Crystal	Space group	Case	experiment	Method	Remark	Result
HgZn2Sn	#216	pressure: 4 GPa	-	PBE	-	average electron speed at the Fermi level 11.98 10⁵ m/s
CoIrAl5	#8	-	-	PBEsol	-	V/N 14.1 Å^3/atom
Nb4C3Hf	P63/mmc	-	-	PET-OMat-S (machine-learned potential)	-	V/N 13.9 Å^3/atom
AgInBr2	#164	(0001) plane strained biaxially by +3%	-	optB88-vdW	-	calculated bandgap energy 1.38 eV
CsLiWO4	I-4	-	-	r²SCAN	-	ΔEf -2.43 eV atom⁻¹
Ag2Cu3Al3	#12	pressure: 4 GPa	-	r²SCAN	-	electronic density of states near the Fermi level (within about 0.2 eV) 0.213 states/eV per atom
WMoN2	#38	-	-	r²SCAN	-	V/N 10.2 Å^3/atom
InAl5As6	#25	-	-	r²SCAN	-	calculated bandgap energy 1.61 eV
Co2PtNi	Cmmm	-2.25% uniaxial strain along [001], other dimensions held	-	PBEsol	-	⟨dNN⟩ 2.523 angstrom; min. Ni–1NN distance 2.523 angstrom; largest Ni–ligand distance in the first coordination shell 2.540 angstrom
Ag2CoAl	P3m1	at 2.5 GPa	-	SCAN	-	magnetic moment 0.33 Bohr magnetons per atom
In4BSc3N8	P3m1	-	-	PET-OMat-S (machine-learned potential)	-	V/N 14.4 Å^3/atom
Co3NiSi8	#12	(100) plane strained biaxially by +3%	-	PBEsol	-	largest Co–ligand distance in the first coordination shell 2.353 angstrom; strain perpendicular to the (100) plane -1.860 %
W4CoCu	R-3m	-	-	PET-OMat-S (machine-learned potential)	-	ΔEf 0.88 eV atom⁻¹
GeSiC2	#187	-	-	PBEsol+D3(BJ)-ATM	-	lowest ω_opt(Γ) (< 0 if imaginary) 52.25 cm-1; ⟨ε∞⟩ 9.931; isotropically averaged refractive index n(λ → ∞) 3.151
TiSeN2S	#119	-	-	r²SCAN	-	calculated bandgap energy 0.00 eV
Ag2PdBr4	#123	-	-	r²SCAN	-	electron effective mass m* 0.62 m0
Ca2LaRuO6	#148	-	-	r²SCAN	doubtful	harmonic average of the effective mass of holes over crystal directions 2.649 m0
TaMoCo4	F-43m	-	-	PBE+rVV10L	-	electronic density of states near the Fermi level (within about 0.2 eV) 1.726 states/eV per atom
lanthanum(III) oxide (La2O3)	#191	initial space group P-62m	La2O3 (C-form, Ia-3): optical gap 5.6 eV (film, onset of strong absorption, UV absorption edge)	PBEsol	-	calculated minimum direct band gap 1.937 eV
PdIrSi2	#11	-	-	MACE-MPA-0 (machine-learned potential)	-	V/N 14.7 Å^3/atom
Zr3TiS8	-	2D slab, with the lattice vectors of HfZr3S8	-	PBE	-	harmonic average of the effective mass of holes over crystal directions 0.243 m0
YGaAl2N4	#12	-	-	PBEsol	-	lowest ω_opt(Γ) (< 0 if imaginary) 116.6 cm-1; ⟨ε∞⟩ 7.676; isotropically averaged refractive index n(λ → ∞) 2.771
Mo2F5	#15	with the lattice vectors of Cr2F5	-	LDA	doubtful	electronic density of states near the Fermi level (within about 0.4 eV) 0.823 states/eV per atom; maximum site-projected spin moment 1.645 μ_B
HfTiVN3	#156	pressure: 16 GPa	-	rSCAN	-	electronic density of states near the Fermi level (within about 0.2 eV) 0.456 states/eV per atom
ZrAlC2	P4/mmm	-	-	TPSS	-	ΔEf -0.13 eV atom⁻¹
BaSrSbCl	#123	-	-	r²SCAN	-	K0 31 GPa
Ti8CN3	C222	+3.6% biaxial strain in the (001) plane	-	PBE	-	electronic density of states near the Fermi level (within about 0.4 eV) 0.547 states/eV per atom
alpha-GaPO4	P3121	at 4 GPa	GaPO4 (P3121) at ambient pressure: band gap 7.1 eV	LDA	-	calculated bandgap energy 4.85 eV
YBiO4	I41/amd	-	-	PBE	-	c33 251.0 GPa; c44 43.79 GPa; polycrystalline Poisson's ratio ν (Hill average) 0.402; vL (polycrystal) 4.682 km s⁻¹; transverse acoustic velocity vT in polycrystalline form 1.894 km s⁻¹; θD from elastic constants 253.5 K
Ba2CaTeO6	#87	-	-	PBE+U	-	⟨ε∞⟩ 3.966; isotropically averaged refractive index n(λ → ∞) 1.992; ne − no 0.008
rubidium cadmium tribromide (RbCdBr3)	#221	-	RbCdBr3 (Pnma): formation enthalpy -727 kJ/mol (by solution calorimetry)	PBEsol	-	ΔEf -1.32 eV atom⁻¹
wurtzite gallium(III) arsenide	-	-	GaAs (F-43m): band gap 1.42 eV (300 K, bulk)	LDA	-	calculated minimum direct band gap 0.262 eV